DFT (PBE) run on NaMgNdHg in F-43m, uniaxial strain ∥ [001]: +2% (remark: not the ground state) finished: net magnetic moment μ = 0.98 Bohr magnetons per atom
PET-OMat-S (machine-learned potential) run on B20 rhodium monosilicide in P213 finished: arithmetic mean of the Voigt and Reuss shear moduli = 82.83 GPa, Young's modulus (Voigt–Reuss–Hill average) = 219.9 GPa, C11 = 303.1 GPa, C12 = 167.1 GPa, C44 = 94.48 GPa, ν (Hill average) = 0.327
DFT (PBE) run on L12 FePt3 in Pm-3m (remark: not the ground state) finished: net magnetic moment μ = 1.04 Bohr magnetons per atom [lab value: Fe0.25Pt0.75 (alloy, Fm-3m): saturation moment per atom 0.94 μB (4.2 K, magnetization)]
PET-OMAD-S (machine-learned potential) run on In2PAs in P-4m2, pressure: 1 GPa (remark: without LO-TO splitting) finished: ω_max(Γ) = 304 cm^-1
PET-OMAD-S+D3(BJ) (machine-learned potential) run on delafossite CuInO2 in R-3m finished: atomic volume = 13.4 Å3/atom [lab value: volume 13.60 Å³/atom (diffraction)]
GFN1-xTB (tight binding) run on WMoSe4 in P-6m2, biaxial ε∥ = +1.5%, (0001) plane finished: strain energy = 4.757 meV atom⁻¹, half-trace of the in-plane stress tensor (compression negative) = 2.537 GPa
DFT-LDA run on GeIn2STe3, freestanding sheet finished: average nearest-neighbor distance = 2.760 Å, out-of-plane distance between the outermost atoms = 9.945 Å, unit-cell parameter a = 4.022 Å, avg. 1NN shell distance (In site) = 2.828 Å
HSE06@PBE run on Ga2AlSb3 in Pm, +2% uniaxial strain along [001] finished: calculated band gap = 0.78 eV
DFT (PBE) run on manganomanganic oxide in I41/amd, uniaxial strain ∥ [001]: -0.75% (remark: not the ground state) finished: atomic volume = 11.6 Å3/atom [lab value: unstrained Mn3O4 (I41/amd): volume 11.22 Å³/atom (diffraction)]
DFT (PBE) run on Pd2AuAg in C2/m finished: electronic density of states at the Fermi level N(EF) = 0.571 states/eV per atom, average band velocity magnitude at EF = 5.290 10⁵ m/s
WC run on Cs2RbBiH6 in Fm-3m finished: conduction-band effective mass = 0.35 m_e
PBE+U run on Mg4V2O7 in Cmce finished: highest spin moment of any atom = 1.840 Bohr magnetons
PET-OMat-S (machine-learned potential) run on RbNaGeAs2 in Ima2 (remark: without LO-TO splitting) finished: ω_max(Γ) = 257 cm^-1
DFT (PBE) run on TiNbC2 in P4/mmm finished: elastic-constant Debye temperature TD = 851.8 K
DFT (PBEsol) run on MoVS4 in P-6m2 finished: net magnetic moment μ = 0.08 Bohr magnetons per atom
DFT (PBEsol) run on La2NiO4 in Fmmm finished: net magnetic moment μ = 0.00 Bohr magnetons per atom
HSE06 hybrid DFT run on zinc germanium dinitride in P3m1, at the lattice parameters of ZnSiN2 finished: calculated band gap = 0.73 eV [lab value: unstrained ZnGeN2 (Pna21): band gap 3.2 eV]
DFT (PBEsol) run on Na2LiSbO4 in P-6m2 (remark: without LO-TO splitting) finished: ω_max(Γ) = 792 cm^-1
DFT (PBE) run on PbSrTi2O6 in P4mm, on the lattice of BaSrTi2O6 finished: average nearest-neighbor distance = 2.052 Å, average Pb-site bond length (12 nearest neighbors) = 2.864 Å
DFT-LDA run on tricesium arsenide in Fm-3m, pressure: 2 GPa finished: atomic volume = 35.1 Å3/atom [lab value: Cs3As (P63cm) at ambient pressure: volume 46.77 Å³/atom (293 K, diffraction)]
PET-OMat-S (machine-learned potential) run on Ga6AlAs3Sb4 in R3m finished: lowest zone-center optical phonon frequency (negative if imaginary) = 27.41 cm^-1
r2SCAN meta-GGA run on MgZnO2 in P3m1, ε_biax = +3% in the (0001) plane, all other strains zero (remark: doubtful: it includes the strain energy of another functional's geometry) finished: strain energy = 41.22 meV atom⁻¹
MACE-MPA-0 (machine-learned potential) run on Sn3Sb4 in P63/m, pressure: 4.5 GPa finished: atomic volume = 25.6 Å3/atom
PBE0@PBE run on lanthanum lutetium oxide in P3m1, uniaxial strain ∥ [0001]: +2% finished: calculated minimum direct band gap = 6.942 eV [lab value: LaLuO3 (Pnma): optical gap 5.6 eV (at an unstated temperature, on a single crystal)]